DFT results

KVI4 (P-1, triclinic) was studied in HSE06 hybrid DFT, where its largest absolute integrated magnetization in any V atomic sphere equals 2.02 μB. Within HSE06 hybrid DFT, KNaFe2Cl8 (C2/m, monoclinic) is found to have a largest absolute integrated magnetization in any Fe atomic sphere of 3.94 μB and a largest absolute integrated magnetization in any Cl atomic sphere of 0.15 μB. Within HSE06 hybrid DFT, CoMnIO6 (P-31c, trigonal) is found to have a largest absolute integrated magnetization in any Mn atomic sphere of 4.31 μB. Within HSE06 hybrid DFT, Tl2UI4F2 (C2/m, monoclinic) is found to have a largest absolute integrated magnetization in any U atomic sphere of 1.56 μB. Within HSE06 hybrid DFT, BaPa4O10 (I4/mmm, tetragonal) is found to have a largest absolute integrated magnetization in any Pa atomic sphere of 0.65 μB. Within HSE06 hybrid DFT, C6H14CuN4O12 (P-1, triclinic) is found to have a largest absolute integrated magnetization in any Cu atomic sphere of 0.79 μB. YCrO4 (yttrium chromate(V)) (I4122, tetragonal) was studied in HSE06 hybrid DFT, where its largest absolute integrated magnetization in any Cr atomic sphere equals 0.79 μB. Within HSE06 hybrid DFT, CaCdCoF6 (P-31c, trigonal) is found to have a largest absolute integrated magnetization in any Co atomic sphere of 2.66 μB. Al2TiBr8 (Pnnm, orthorhombic) was studied in HSE06 hybrid DFT, where its largest absolute integrated magnetization in any Ti atomic sphere equals 1.62 μB. SrLaCrSnO6 (Pc, monoclinic) was studied in HSE06 hybrid DFT, where its largest absolute integrated magnetization in any Cr atomic sphere equals 2.45 μB. Zr3BrCl7 (P3m1, trigonal) was studied in HSE06 hybrid DFT, where its largest absolute integrated magnetization in any Zr atomic sphere equals 0.34 μB. BaRuO4Cl (P-1, triclinic) was studied in HSE06 hybrid DFT, where its largest absolute integrated magnetization in any Ru atomic sphere equals 0.38 μB and its largest absolute integrated magnetization in any O atomic sphere equals 0.15 μB. BaCu2(AsO4)2 (P21/c, monoclinic) was studied in HSE06 hybrid DFT, where its largest absolute integrated magnetization in any Cu atomic sphere equals 0.77 μB. Within HSE06 hybrid DFT, CuZrF6 (copper(II) hexafluorozirconate) (P-1, triclinic) is found to have a largest absolute integrated magnetization in any Cu atomic sphere of 0.85 μB. Within HSE06 hybrid DFT, K3SbCl7 (Cm, monoclinic) is found to have a largest absolute integrated magnetization in any Sb atomic sphere of 0.18 μB and a largest absolute integrated magnetization in any Cl atomic sphere of 0.11 μB. Na2CuSiS4 (I-4, tetragonal) was studied in HSE06 hybrid DFT, where its largest absolute integrated magnetization in any Cu atomic sphere equals 0.50 μB. MnTa2O6 (manganese tantalate) (P-31m, trigonal) was studied in HSE06 hybrid DFT, where its largest absolute integrated magnetization in any Mn atomic sphere equals 4.36 μB. Within HSE06 hybrid DFT, C12H16Cl4CuN2 (C2/c, monoclinic) is found to have a largest absolute integrated magnetization in any Cu atomic sphere of 0.67 μB. KFeF3 (Cmmm) was studied in HSE06 hybrid DFT, where its largest absolute integrated magnetization in any Fe atomic sphere equals 3.47 μB. In the lab, KFeF3 (perovskite, Pm-3m) shows an ordered moment of 4.4 μB (for Fe, neutron diffraction). Within HSE06 hybrid DFT, LiNiPt2O6 (C2/m, monoclinic) is found to have a largest absolute integrated magnetization in any Ni atomic sphere of 0.98 μB. Within HSE06 hybrid DFT, BaLa2Mn3O9 (P-3c1, trigonal) is found to have a largest absolute integrated magnetization in any Mn atomic sphere of 3.34 μB. Within HSE06 hybrid DFT, CuCo(PO4)2 (P21/m) is found to have a largest absolute integrated magnetization in any Co atomic sphere of 3.08 μB and a largest absolute integrated magnetization in any O atomic sphere of 0.13 μB. NaMo3O4(PO4)3 (P-1, triclinic) was studied in HSE06 hybrid DFT, where its largest absolute integrated magnetization in any Mo atomic sphere equals 0.42 μB. BaFeO2Br (C2/m) was studied in HSE06 hybrid DFT, where its largest absolute integrated magnetization in any Fe atomic sphere equals 3.87 μB and its largest absolute integrated magnetization in any O atomic sphere equals 0.13 μB. Within HSE06 hybrid DFT, VMo2O6 (P42/mnm, tetragonal) is found to have a largest absolute integrated magnetization in any V atomic sphere of 1.15 μB and a largest absolute integrated magnetization in any Mo atomic sphere of 1.07 μB. RbKMnCl6 (P312, trigonal) was studied in HSE06 hybrid DFT, where its largest absolute integrated magnetization in any Mn atomic sphere equals 3.17 μB. Sr3PdIrO6 (C2/c, monoclinic) was studied in HSE06 hybrid DFT, where its largest absolute integrated magnetization in any Ir atomic sphere equals 0.51 μB. MnGe2O6 (P42/mnm, tetragonal) was studied in HSE06 hybrid DFT, where its largest absolute integrated magnetization in any Mn atomic sphere equals 2.62 μB. TlCr2Br6 (P-31m, trigonal) was studied in HSE06 hybrid DFT, where its largest absolute integrated magnetization in any Cr atomic sphere equals 3.30 μB. Within HSE06 hybrid DFT, Pb2CoTeO6 (R-3, rhombohedral) is found to have a largest absolute integrated magnetization in any Co atomic sphere of 2.64 μB. Measurements on Pb2CoTeO6 (P21/c) find an ordered moment of 2.43 μB (for Co, at 5 K, by neutron diffraction, on a powder). Within HSE06 hybrid DFT, Ca3Fe2TiO8 (P21) is found to have a largest absolute integrated magnetization in any Fe atomic sphere of 4.00 μB and a largest absolute integrated magnetization in any O atomic sphere of 0.18 μB. Within HSE06 hybrid DFT, IrVO5 (C2/c, monoclinic) is found to have a largest absolute integrated magnetization in any Ir atomic sphere of 0.61 μB.